Calculated properties

crystal; symmetry; case; theory; remark; result; experiment
Be2CdPbSe4; I-4; -; DFT-PBEsol; -; "hole conductivity effective mass (directional harmonic mean) 0.507 m_0; elastic tensor component C11 89.71 GPa; elastic tensor component C12 49.51 GPa; elastic tensor component C13 48.54 GPa; elastic tensor component C33 47.52 GPa"; -
Rb2TlKH4; Cmmm; constrained to the CsRb2KH4 lattice; BEEF-vdW; -; lowest optical-branch frequency at the BZ center (negative for an imaginary mode) -169.1 1/cm; -
NbVAg8; Cmmm; -; DFT-PBEsol; without LO-TO splitting; maximum zone-center phonon frequency (no LO-TO splitting) 206 1/cm; -
TiVW2; F-43m; -; WC; -; mean atomic volume 15.1 Å^3/atom; -
ScNiSn; F-43m; -; r2SCAN+rVV10; -; ΔEf -0.67 eV atom⁻¹; -
MgAl2Se4; Cccm; -; DFT-HSE06; without LO-TO splitting; maximum zone-center phonon frequency (no LO-TO splitting) 438 1/cm; -
LiSrRhF6; P312; -; DFT-PBEsol; doubtful; conduction-band effective mass 5.87 m_0; -
Ag2TiCrS4; P2/m; -; DFT-PBEsol; -; bulk modulus 75 GPa; -
GaAl3Sb4; P3m1; -; DFT-HSE06; -; calculated minimum vertical band gap 1.134 eV; -
Sc2O2Se; P-3m1; uniaxially strained by -3% along [0001], zero transverse strain; DFT (LDA); -; calculated minimum vertical band gap 2.178 eV; -
Cd3Hg3Se2Te4; Cm; uniaxially strained by +1.2% along [010]; PET-MAD-S 1.6 (machine-learned potential); without LO-TO splitting; maximum zone-center phonon frequency (no LO-TO splitting) 168 1/cm; -
TaN; P-62m; at 4 GPa; r2SCAN+SOC; -; mean atomic volume 11.2 Å^3/atom; TaN (P-62m) at ambient pressure: volume 11.34 Å³/atom (diffraction)
Ni3Ag3O4; R-3m; -; DFT-PBEsol; -; magnetic moment per atom 0.09 Bohr magnetons per atom; -
Lu2Ru3Pt; R-3m; constrained to the La2Ru3Pt lattice; DFT-r2SCAN; without LO-TO splitting; maximum zone-center phonon frequency (no LO-TO splitting) 200 1/cm; -
Mg2SnZnO4; Pmm2; -; DFT (LDA); -; "mean high-frequency relative permittivity 5.858; mean long-wavelength refractive index 2.420"; -
LaHfNbO6; P-31c; -; DFT-r2SCAN; -; εs 29.2; -
Pt3S; Cmcm; -; DFT-HSE06; -; density of states N(E) averaged over approximately EF ± 0.2 eV 0.381 states/eV per atom; -
Cd2HfSnO6; R3; biaxially strained by +1.5% in the (0001) plane; DFT-PBEsol; without LO-TO splitting; maximum zone-center phonon frequency (no LO-TO splitting) 709 1/cm; -
KRbH2F4; I422; -; PBE0; -; mean atomic volume 14.9 Å^3/atom; -
Ag2Ga2STe3; C2; at p = 3 GPa; PET-MAD-S 1.6 (machine-learned potential); -; lowest optical-branch frequency at the BZ center (negative for an imaginary mode) 31.20 1/cm; -
RbAg2YCl6; R-3; -; DFT-HSE06; -; lowest optical-branch frequency at the BZ center (negative for an imaginary mode) 28.15 1/cm; -
GaAl3N4; Amm2; (001) in-plane biaxial strain of -1.5%, no out-of-plane cell relaxation; DFT-PBEsol; -; "strain energy 7.020 meV per atom; average in-plane stress (tensile positive) -7.035 GPa"; -
AgSbSn; Pmc2_1; -; PET-OMat-S (machine-learned potential); -; "polycrystalline shear modulus in the Voigt-Reuss-Hill approximation 7.48 GPa; Hill Young's modulus EH 21.46 GPa; frequency of the highest optical mode at Γ in the computed cell 113.3 1/cm; VRH Poisson's ratio 0.435; longitudinal sound velocity vl (polycrystalline) 2.917 km/s; transverse sound velocity vt of the polycrystalline aggregate 0.989 km/s"; -
GaAlN2; R3m; -; DFT-HSE06; -; calculated bandgap energy 3.91 eV; -
TmBi2O4Br; P4/mmm; -; PBEsol+U; -; mean atomic volume 16.8 Å^3/atom; volume 16.95 Å³/atom (diffraction)
In2BNP2; Cm; -; DFT-PBEsol; -; ΔEf -0.11 eV atom⁻¹; -
NaLiMgSe2; P3m1; -; DFT-r2SCAN; -; ΔEf -1.44 eV atom⁻¹; -
NbS; P-6m2; -; DFT-HSE06; -; density of states N(E) averaged over approximately EF ± 0.4 eV 0.505 states/eV per atom; -
BaTaNbO6; Cm; uniaxially strained by +0.75% along [001]; DFT-r2SCAN; -; εs 14.9; -
GeTe3; P4/mmm; -; DFT (LDA); -; ΔEf 0.04 eV atom⁻¹; -
RbMg4P3; P4/mmm; -; r2SCAN+D4; doubtful: it includes the strain energy of another functional's geometry; ΔEf -0.78 eV atom⁻¹; -
Hf3TaN3; R3m; constrained to the Hf3ZrN3 lattice; DFT-PBEsol; -; calculated bandgap energy 0.00 eV; -